First-principles data

CoPt (Pmma, orthorhombic) / HSE (remark: not the ground state) / density of states within about 0.4 eV of the Fermi energy 0.338 states/eV per atom / G_VRH 55.19 GPa / Hill Young's modulus EH 150.0 GPa / maximum zone-centre vibrational frequency of the computational cell 224.4 cm-1 / maximum local spin moment 2.461 μ_B / Poisson's ratio (Voigt–Reuss–Hill average) 0.359; vs lab value: CoPt (P4/mmm): ordered moment = 1.7 μB (for Co, on a powder); CoPt (phase not stated): Young's modulus = 196.13 GPa (tempered after quenching, partly ordered)